When GeO2 (P42/mnm) is measured, the formation enthalpy is -580.1 kJ/mol (298.15 K). With GGA-PBEsol, we obtain for argutite (germania) a formation energy of -1.75 eV per atom.

With GGA-PBE, we obtain for TbMo₂Fe₁₀ in Immm a formation energy of -0.01 eV per atom.

Calculations on MgSnGe₂Sb₄ in Cm (uniaxial [010] strain of -1.5%) with r²SCAN yield a volume of 26.3 Å³ per atom.

Calculations on LaLuAl2O6 in R32 with HSE06@PBE yield a theoretical smallest direct gap of 7.103 eV.

With GGA-PBE, we obtain for a sheet of WS₂ (tungsten disulfide) (biaxial strain ε_∥ = +4%) an electron affinity of 4.57 eV.

With GGA-PBE, we obtain for TiSi₂O₆ in C2 a theoretical smallest direct gap of 4.214 eV.

With GGA-PBEsol, we obtain for L12 Ni3Pd in Pm-3m a volume of 11.5 Å³ per atom.

Calculations on Ta₄WTi₂C₇ in Cm ((001)-plane biaxial strain: -2.4%, cell clamped out of plane) with r²SCAN yield a mean distance to the nearest neighbour of 2.136 Å, a shortest distance from Ta to its first shell of neighbours of 2.128 Å and a longest distance from Ta to its first shell of neighbours of 2.220 Å.

With vdW-DF-cx, we obtain for Al2Ga2PAs3 in Pm (remark: doubtful: it includes the strain energy of another functional's geometry) a formation energy of -0.42 eV per atom.

Calculations on a sheet of ordered Ge₀.₅Sn₀.₅I₂ (biaxial strain ε_∥ = -0.75%) with PET-OMAD-S+D3(BJ) (machine-learned potential) yield an energy relative to the unstrained cell of 0.479 meV/atom and a mean in-plane stress, positive in tension of -0.200 N/m.

Calculations on ordered HgS₀.₆₂₅Se₀.₃₇₅ in P3m1 (uniaxial [0001] strain of +0.8%) with PET-OMAD-S (machine-learned potential) yield an energy relative to the unstrained cell of 0.339 meV/atom and a uniaxial stress, positive in tension of 0.504 GPa.

With r²SCAN, we obtain for Ba₂TiSnO₆ in P4/mmm a lattice constant a of 4.074 Å, a lattice constant c of 8.114 Å, a density of 6.624 g/cm³, a mean distance to the nearest neighbour of 2.172 Å, a shortest distance from Ti to its first shell of neighbours of 1.956 Å and a longest distance from Ti to its first shell of neighbours of 2.037 Å.

With rSCAN, we obtain for Cu₂InAlO₄ in P3̄m1 a volume of 11.7 Å³ per atom.

With RPBE, we obtain for Sn₂Ta₂TiSe₁₀ in P3m1 (remark: doubtful: it includes the strain energy of another functional's geometry) a formation energy of -0.54 eV per atom.

With PBE+D3(BJ), we obtain for SbVP₂Cl₂ in P6̄m2 (remark: doubtful) a largest spin moment on one atom of 0.184 μB.

Measurements on PbS (phase not stated) find a band gap of 0.41 eV (bulk value). With r2SCAN0, we obtain for PbS (lead(II) sulfide) in P6₃/mmc (starting from the NiAs-type structure) a theoretical band gap of 1.10 eV.

With PET-MAD-S 1.6 (machine-learned potential), we obtain for Mg₆S₃Se₂Te in P3m1 a bulk modulus of 49 GPa.

Calculations on MoWO₅ in I4mm with revTPSS (remark: doubtful: it includes the strain energy of another functional's geometry) yield a formation energy of -1.70 eV per atom.

Calculations on a sheet of PtPdSe₂S₂ (biaxial strain ε_∥ = +1.6%) with GGA-PBE yield an electron affinity of 4.49 eV.

With GGA-PBE, we obtain for La₄MnFe₃Si₄ in P4̄m2 (remark: doubtful) a formation energy of -0.51 eV per atom.

With LDA, we obtain for YSc₂In₂N₅ in Imm2 a theoretical smallest direct gap of 0.868 eV.

With SevenNet-0 (machine-learned potential), we obtain for SnGeSi₂O₈ in C2 a lowest optical phonon at the zone centre (negative if imaginary) of 61.37 cm⁻¹.

Calculations on FeBr₂ (iron(II) bromide) in P4₂/mnm with GGA-PBE (remark: not the ground state; doubtful) yield a density of states within about 0.2 eV of the Fermi level of 1.419 states/eV per atom.

With GGA-PBEsol, we obtain for LiAgCSe₃ in Cc (under an applied pressure of 6 GPa) a volume of 18.0 Å³ per atom.

Calculations on MoP (molybdenum phosphide) in P6̄m2 (-3% equibiaxial strain in (0001)) with revPBE yield a density of states within about 0.2 eV of the Fermi level of 0.365 states/eV per atom, a mean Fermi velocity of 6.588 10⁵ m/s, an energy relative to the unstrained cell of 30.39 meV/atom and a mean in-plane stress, positive in tension of -11.49 GPa.

Calculations on Ge3Si3N8 in R3 (+2.25% biaxial strain in the (0001) plane) with GGA-PBE yield a strain normal to the (0001) plane of -0.972 %.

Calculations on ScVPSb in P6₃mc (shear strain of +2.25% between the [0001] and [112̄0] directions) with GGA-PBE yield a theoretical band gap of 0.00 eV.

With GGA-PBE, we obtain for Cu₂MnTiS₄ in I4̄2m (remark: not the ground state) a largest spin moment on one atom of 4.218 μB.

With AM05, we obtain for YInN₂ in P4/nmm a hole mass (harmonic mean over directions) of 0.709 m_e.

Experimentally, unstrained GaAs (zincblende, F-43m) has a band gap of 1.42 eV (297 K, earlier measurement quoted from literature). Calculations on wurtzite gallium arsenide in P6₃mc (uniaxial [0001] strain of -0.75%) with GW (G₀W₀@PBE) yield a theoretical band gap of 1.15 eV.

Calculations on Mn3Fe8Co in R32 with PET-OMat-S (machine-learned potential) (remark: without LO-TO splitting) yield a highest zone-center phonon of 301 cm⁻¹.

With PET-MAD-S 1.6 (machine-learned potential), we obtain for Mg₂AgCd in Fm3̄m (uniaxially strained by +2% along [111], zero transverse strain) an energy relative to the unstrained cell of 2.764 meV/atom and a uniaxial stress, positive in tension of 2.239 GPa.